TM predicts that the CaO2(0 1 0) surface (space group No. 15) (7.1 Å film) (remark: doubtful: it includes the strain energy of another functional's geometry) has a surface energy γ of 1.45 J m⁻².
r²SCAN gives MgCs4As2 (space group No. 166) a single-crystal elastic constant C44 of 2.93 GPa, a Poisson's ratio (Voigt–Reuss–Hill average) of 0.324, a longitudinal sound velocity vl (polycrystalline) of 2.317 km s⁻¹, a speed of sound (shear waves, polycrystal) of 1.182 km s⁻¹ and a Debye temperature from elastic constants of 107.6 K.
HSE06+D3(BJ) gives the neutral Cu interstitial (Cu(i)) in Zn2Sn3MgO6 (space group No. 8) (24-atom cell) (remark: doubtful: a label or description may not fit the structure that was computed) a calculated maximum gap around the Fermi energy of 1.567 eV and a calculated occupied-unoccupied gap of 0.000 eV.
r2SCAN+SOC predicts that the VTaSi(1 0 0) surface (space group No. 129) (8.8 Å film) has a DOS within ~0.2 eV of EF of 0.687 states/eV per atom.
rVV10 gives a two-dimensional structure of Co2Te2ClBr (space group No. 25) (1 layer) a DOS within ~0.2 eV of EF of 0.470 states/eV per atom, a spin polarisation near the Fermi level of -8.56 % and a largest atomic spin magnetic moment of 0.175 μB.
r²SCAN predicts that the neutral P vacancy (V(P)) (4-fold site) in Mo2P3 (space group No. 187) (35-atom cell) has an avg. 1NN radial relaxation around the defect (+ outward, − inward) of -0.032 Å and a largest displacement of a host atom of 0.174 Å.
HISS gives Ag2SrTe2 (space group No. 15) a calculated direct gap Eg,dir of 2.127 eV and an orientationally averaged effective hole mass (harmonic average) of 0.425 m_e.
r²SCAN predicts that the Al6MoNb(0 1 0) surface (space group No. 12) (9.7 Å film) has a work function φ of 4.48 eV.
In the lab, CrCl3 (2D monolayer of edge-sharing CrCl6 octahedra, R-3) shows a band gap of 2.68 eV (monolayer, film, 4.3 K, scanning tunnelling spectroscopy). rev-vdW-DF2 predicts that a two-dimensional structure of rhombohedral CrCl3 (space group No. 148) (1 layer) has a calculated band-gap energy of 1.77 eV.
r2SCAN+D4 predicts that the GaInCa3(0 0 1) surface (space group No. 63) (10.5 Å film) has a DOS within ~0.2 eV of EF of 0.602 states/eV per atom.
HSE06+BSE predicts that GaB2N3 (space group Amm2) has a binding energy of the first direct exciton of 0.472 eV, a first bright exciton energy EX of 4.074 eV and a 589 nm refractive index with excitonic contributions included of 2.274.
r²SCAN gives the InCuLa(10-10) surface (space group No. 189) (6.4 Å film) a surface energy γ of 1.14 J m⁻².
GGA-PBEsol gives the CoFe2Mn2(11-20) surface (space group No. 160) (4.8 Å film) (remark: doubtful) a surface energy γ of 3.11 J m⁻².
MS-PBEl predicts that the GaIr2LaGe(1 0 0) surface (space group No. 129) (12.6 Å film) has a DOS within ~0.2 eV of EF of 0.540 states/eV per atom.
r²SCAN gives the Co2SrN2(1 0 0) surface (space group No. 140) (9.0 Å film) a mean nearest-neighbor separation of 1.946 Å, a film thickness (nucleus to nucleus) of 7.710 Å and a separation of the closest pair of atoms of 1.722 Å.
GGA-PBEsol predicts that Pb3MgS2Se2 (space group No. 160) has a single-crystal elastic constant C33 of 90.29 GPa, a single-crystal elastic constant C44 of 43.57 GPa, a Poisson's ratio (Voigt–Reuss–Hill average) of 0.286, a longitudinal sound velocity vl (polycrystalline) of 3.709 km s⁻¹, a speed of sound (shear waves, polycrystal) of 2.031 km s⁻¹ and a Debye temperature from elastic constants of 230.7 K.
SCAN+rVV10 gives Y-site Ca (Ca(Y)) (16-fold site) in Ga8Ru3Y3 (space group No. 12) (1 in 6) a DOS within ~0.4 eV of EF of 0.482 states/eV per atom.
HSE predicts that the (100) surface of Pu2Ni2Sn (space group P4/mbm) (10.6 Å film) (remark: not the ground state) has a DOS within ~0.2 eV of EF of 0.384 states/eV per atom, a spin polarisation near the Fermi level of 27.68 % and a largest atomic spin magnetic moment of 4.880 μB.
r²SCAN gives Cu-site Zn (Zn(Cu)) in AlCuTi (space group No. 107) (1 in 9) a DOS within ~0.4 eV of EF of 0.625 states/eV per atom.
r²SCAN gives Zn5CuIr2 (space group No. 139) a unit cell dimension a of 5.344 Å and a c lattice constant of 7.446 Å.
HSE gives Co4Ni5Pt (space group Amm2) a magnetization M of 1.24 μ_B/atom.
optB88-vdW predicts that K-site Ba (Ba(K)) in KAs2 (space group No. 12) (1 in 12) (remark: doubtful: it includes the strain energy of another functional's geometry) has a substitutional energy of -0.43 eV.
SG4 gives the (010) surface of Bi2Te2Se (space group P21/m) (8.7 Å film) a conduction band minimum below the vacuum level of 4.56 eV.
r2SCAN+rVV10 gives the W8V(1 1 0) surface (space group No. 139) (6.6 Å film) a surface energy γ of 3.94 J m⁻².